DFT results

SrPr₂Sc₂O₇ in I4/mmm, no. 139 / r2SCAN meta-GGA (remark: 4f moments left out) / net magnetic moment: 0.0 μB per atom
wurtzite MnO in P63mc / r2SCAN meta-GGA / volume: 13 Å³ per atom [experimental value: volume = 13.26 Å³/atom (diffraction)]
AgAsS₂ in Cc, no. 9 / r2SCAN meta-GGA / computed band gap: 0.7 eV [experimental value: AgAsS2 (phase not stated): band gap = 2.11 eV (295 K, indirect, polarization parallel to crystal axis, indirect absorption edge)]
KAl(CO₃)₂ in R-3, no. 148 / HSE06 hybrid DFT / computed band gap: 6.8 eV
Rb2Na3TlSe4 in P42/mcm / r²SCAN+rVV10 / density: 4.13 g/cm³ / energy above competing phases: 11 meV/atom / cohesive energy: 2.91 eV/atom
LaOsIrB₂ in Fdd2, no. 43 / DFT (PBE) / net magnetic moment: 0.0 μB per atom
Th3Rh2HgPb3 in P63mc, no spin / r2SCAN meta-GGA / formation energy: -0.6 eV per atom
SrAu₂(CN)₄ in P4/mmm, no. 123 / r2SCAN meta-GGA / density: 4.93 g/cm³ / energy above competing phases: 245 meV/atom / cohesive energy: 5.41 eV/atom
KAs2BrCl6 in Cmc21 / HSE06 hybrid DFT / computed band gap: 3.8 eV
Sc₃UZrS₅ in R3m, no. 160 / r²SCAN+rVV10 (remark: the magnetic order is undecided) / largest atomic moment: 2.16 μB / magnetisation: 0.16 T / size of the spin polarisation at Fermi level: 29 % / lead of parallel spins over the best other order: 3 meV per magnetic atom
KNd₂CuSe₄ in Cmcm, no. 63 / DFT (PBE) (remark: 4f moments left out) / net magnetic moment: 0.0 μB per atom
AgCu₃TiS₄ in P-43m, no. 215 / r²SCAN+rVV10 / density: 4.75 g/cm³ / energy above competing phases: -7 meV/atom / cohesive energy: 4.34 eV/atom